Computed values

compound; space group; case; theory; remark; result; expt.
NiY5Te4; I4/m; -; r²SCAN; -; mean atomic volume 28.5 Å³/atom; -
Sr2FeMoO6; I4/m; -; mBEEF; doubtful: it includes the strain energy of another functional's geometry; formation energy per atom -2.58 eV atom⁻¹; -
ZrTaBSn; P3m1; -; OFR2; -; calculated electronic band gap 0.00 eV; -
ordered Zr0.75Ti0.25Se2; P-43m; -; HSE12; doubtful; directionally averaged hole effective mass (harmonic mean) 0.575 m0; -
RuCuAl; Imma; -; MACE-MPA-0 (machine-learned potential); -; formation energy per atom -0.10 eV atom⁻¹; -
GaCuPd2; P4/mmm; under biaxial strain of +0.8% in the (001) plane; LDA; -; "density of states within about 0.2 eV of the Fermi energy 0.192 states/eV per atom; average Fermi velocity 6.202 10⁵ m/s"; -
Na2NbVS4; P-6m2; -; SevenNet-0 (machine-learned potential); -; mean atomic volume 17.6 Å³/atom; -
Cu5Co6Nb; Cmmm; -; r²SCAN; doubtful: it relaxed to a cell whose proportions differ from the given one's by over 8%; mean atomic volume 11.8 Å³/atom; -
GdCoSn2; Cmmm; -; PBEsol; -; magnetization M 1.75 μB per atom; -
LiH3NI; P21; -; OFR2; -; calculated minimum direct energy gap 4.327 eV; -
Cr4WNb; Pmma; -; PBEsol; -; mean atomic volume 13.1 Å³/atom; -
BaSrHf2O6; P4/mmm; -; r²SCAN; -; mean atomic volume 14.1 Å³/atom; -
Si2H2Cl4; P21/c; +1.5% uniaxial strain along [001], other dimensions held; MS-PBEl; doubtful; average electron effective mass 2.02 m0; -
Al2Ir3Mn; P-3m1; under 15 GPa; PBEsol+DMFT; -; "largest paramagnetic-state d-shell local moment at long times 3.564 μB; maximum short-time (τ = 0) d-shell moment 3.725 μB"; -
PbGeSi4N8; I-4; -; rSCAN; -; mean atomic volume 11.0 Å³/atom; -
Li4MgP2; Cmmm; -; RPA@r²SCAN; -; formation energy per atom -0.37 eV atom⁻¹; -
Mg2Ge2As3P; C2; -; PBEsol; -; formation energy per atom -0.25 eV atom⁻¹; -
Cu3Co5; R-3m; -; SevenNet-0 (machine-learned potential); -; mean atomic volume 11.4 Å³/atom; -
MoLaN3; P21/m; under biaxial strain of +1% in the (001) plane; LAK; -; calculated electronic band gap 1.86 eV; -
Sn3HfS6Se2; P3m1; under biaxial strain of +3% in the (10-10) plane; SOGGA; -; calculated minimum direct energy gap 0.925 eV; -
stillwellite-type lead borophosphate; -; -; LDA; -; mean atomic volume 11.5 Å³/atom; volume = 11.55 Å³/atom (diffraction)
Sn2CuSb3; Cc; -; N12; -; density of states within about 0.4 eV of the Fermi energy 0.164 states/eV per atom; -
ordered Sr0.5Ca0.5Ni2F6; C2/m; under biaxial strain of -1% in the (001) plane; HSE06; -; "longest F–neighbour distance in the first coordination sphere 2.033 Å; strain perpendicular to the (001) plane 1.056 %"; -
Ti5Co6Nb; Cmmm; -; mBEEF; -; magnetization M 0.56 μB per atom; -